{"compound": "CaAu5Ga2", "space_group": "No. 71", "system": "fixed CaAu5Si2 cell", "method": "r2SCAN", "mean NN distance [Å]": 2.541, "Ga-site bond length averaged over the 7 nearest neighbours [Å]": 2.644}
{"compound": "Au2CoGeS4", "space_group": "Pmn21", "method": "PET-OMat-S (machine-learned potential)", "remark": "not the ground state; doubtful: it relaxed to a cell whose proportions differ from the given one's by over 8%", "G_Hill [GPa]": 7.81, "E_Hill [GPa]": 19.64, "Poisson's ratio (Voigt–Reuss–Hill average)": 0.258, "aggregate compressional wave velocity VP [km s⁻¹]": 2.005, "speed of sound (shear waves, polycrystal) [km s⁻¹]": 1.146, "θD from elastic constants [K]": 133.7}
{"compound": "MgIn2CdCl6", "space_group": "No. 146", "method": "PBEsol", "remark": "without LO-TO splitting", "maximum zone-center phonon frequency (no LO-TO splitting) [cm-1]": 286}
{"compound": "α-yttrium sulfofluoride", "lab value": "YSF (P63/mmc): volume = 19.88 Å³/atom (diffraction)", "method": "B3PW91", "volume [Å³ per atom]": 16}
{"compound": "IrRu5", "space_group": "No. 65", "system": "biaxially strained by -3% in the (001) plane", "method": "r2SCAN", "longest Ru–neighbour distance in the first coordination sphere [Å]": 2.697, "(001) out-of-plane strain [%]": 2.827}
{"compound": "Zr2BiAs", "space_group": "No. 166", "method": "r2SCAN", "volume [Å³ per atom]": 23}
{"compound": "strontium tin oxide (SrSnO3)", "space_group": "No. 74", "system": "[010] axis strained by +3.6%, remaining dimensions unchanged", "lab value": "unstrained SrSnO3 (Pnma): band gap = 4.0 eV (approximate value)", "method": "PBEsol", "theoretical bandgap energy [eV]": 1.5}
{"compound": "HfMnAu6", "space_group": "No. 12", "system": "+1.2% strain applied along the [010] axis", "method": "PBEsol+DMFT", "largest screened d-shell local moment in the paramagnetic phase [μB]": 3.876, "largest instantaneous d-electron local moment [μB]": 3.955}
{"compound": "Fe3Sn", "space_group": "No. 194", "system": "+0.5% strain applied along the [1-100] axis", "method": "r2SCAN", "theoretical bandgap energy [eV]": 0.0}
{"compound": "InMoN2", "space_group": "No. 25", "method": "PBEsol", "E_f [eV/atom]": 0.1}
{"compound": "W2Pb2S5Se3", "space_group": "No. 156", "method": "optB88-vdW", "N(E) within ~0.4 eV of EF [states/eV per atom]": 0.458}
{"compound": "Co2Ag3Cu3", "space_group": "No. 38", "system": "sheared by +4.5% between the [010] and [001] axes", "method": "PBEsol+DMFT", "largest screened d-shell local moment in the paramagnetic phase [μB]": 1.311, "largest instantaneous d-electron local moment [μB]": 1.714, "quasiparticle mass enhancement": 3.651}
{"compound": "SrCrPO2", "space_group": "P4/mmm", "system": "at 4 GPa", "method": "vdW-DF-cx", "volume [Å³ per atom]": 13}
{"compound": "corundum-type Mg4Ta2O9", "space_group": "No. 165", "system": "at a pressure of 3 GPa", "lab value": "Mg4Ta2O9 (P-3c1) at ambient pressure: volume = 10.82 Å³/atom (diffraction)", "method": "r2SCAN", "volume [Å³ per atom]": 11}
{"compound": "RbB3S5", "space_group": "No. 1", "method": "r2SCAN", "remark": "doubtful", "directionally averaged hole effective mass (harmonic mean) [m_e]": 2.728}
{"compound": "MgPd4Ag4", "space_group": "No. 139", "system": "biaxially strained by +3% in the (110) plane", "method": "r2SCAN", "cell parameter a [Å]": 8.353, "lattice parameter c [Å]": 4.214, "crystal density [g/cm³]": 9.984, "mean NN distance [Å]": 2.775, "shortest bond length from Ag to its first coordination sphere [Å]": 2.773, "longest Ag–neighbour distance in the first coordination sphere [Å]": 2.945}
{"compound": "BAl4N2P3", "space_group": "No. 119", "method": "rev-vdW-DF2", "N(E) within ~0.2 eV of EF [states/eV per atom]": 0.096}
{"compound": "Cu2AlBS4", "space_group": "No. 42", "method": "r2SCAN", "median of the optical transition energies [eV]": 6.447, "energy per atom referenced to the I-4 atomic arrangement [meV atom⁻¹]": 37.26}
{"compound": "K2Au2ZrTe4", "space_group": "C222", "method": "TASK", "theoretical direct band gap [eV]": 1.432}
{"compound": "HfTiNi2Si2", "space_group": "No. 38", "method": "SevenNet-l3i5 (machine-learned potential)", "remark": "doubtful: it relaxed to a cell whose proportions differ from the given one's by over 8%", "G_Hill [GPa]": 40.33, "E_Hill [GPa]": 112.0, "Poisson's ratio (Voigt–Reuss–Hill average)": 0.388, "aggregate compressional wave velocity VP [km s⁻¹]": 5.362, "speed of sound (shear waves, polycrystal) [km s⁻¹]": 2.293, "θD from elastic constants [K]": 316.9}
{"compound": "Ba2Zn2Pb", "space_group": "No. 15", "method": "PBEsol", "volume [Å³ per atom]": 30}
{"compound": "inverse spinel Mg2TiO4", "space_group": "Imma", "method": "PBEsol", "volume [Å³ per atom]": 11}
{"compound": "CO2-III", "space_group": "Cmce", "system": "at 4 GPa", "method": "rVV10", "electron effective mass m* [m_e]": 1.29}
{"compound": "Ta3Ru4Cu", "space_group": "No. 47", "system": "+1% strain applied along the [001] axis", "method": "r2SCAN", "cell parameter a [Å]": 3.216, "b [Å]": 4.311, "lattice parameter c [Å]": 8.733, "crystal density [g/cm³]": 13.86, "mean NN distance [Å]": 2.632, "shortest bond length from Ta to its first coordination sphere [Å]": 2.563}
{"compound": "MnCu14Ge", "space_group": "P4/mmm", "method": "PBEsol+DMFT", "largest screened d-shell local moment in the paramagnetic phase [μB]": 3.550, "largest instantaneous d-electron local moment [μB]": 3.670}
{"compound": "Pt3Ag7", "space_group": "No. 12", "system": "biaxially strained by +1.5% in the (001) plane", "method": "r2SCAN", "volume [Å³ per atom]": 17}
{"compound": "CsGeSb", "space_group": "No. 186", "system": "fixed CsSnSb cell", "method": "r2SCAN", "G_Hill [GPa]": 11.47, "E_Hill [GPa]": 27.05, "elastic constant C11 [GPa]": 29.00, "elastic constant C12 [GPa]": 6.04, "elastic constant C13 [GPa]": 6.23, "elastic constant C33 [GPa]": 31.51}
{"compound": "YLuSn", "space_group": "No. 129", "method": "r2SCAN", "crystal density [g/cm³]": 7.550, "mean NN distance [Å]": 3.176, "cell parameter a [Å]": 4.496, "lattice parameter c [Å]": 8.325, "Sn-site bond length averaged over the 9 nearest neighbours [Å]": 3.212}
{"compound": "Ga3Al3P4Sb2", "space_group": "No. 156", "method": "r2SCAN+rVV10", "remark": "doubtful: the gap is so narrow that the bands may be inverted", "directionally averaged hole effective mass (harmonic mean) [m_e]": 0.236}
{"compound": "Ba2Pt3CuSn4", "space_group": "P-4m2", "method": "PBEsol", "volume [Å³ per atom]": 23}
{"compound": "Nb5WCr4", "space_group": "No. 123", "method": "PET-OMat-S (machine-learned potential)", "lowest zone-center optical phonon frequency (negative if imaginary) [cm-1]": 34.61}
{"compound": "Hf4MoS8Te2", "space_group": "No. 156", "method": "rVV10", "N(E) within ~0.4 eV of EF [states/eV per atom]": 0.343, "G_Hill [GPa]": 23.43, "E_Hill [GPa]": 58.15, "elastic constant C11 [GPa]": 115.3, "elastic constant C12 [GPa]": 23.03, "elastic constant C13 [GPa]": 12.81}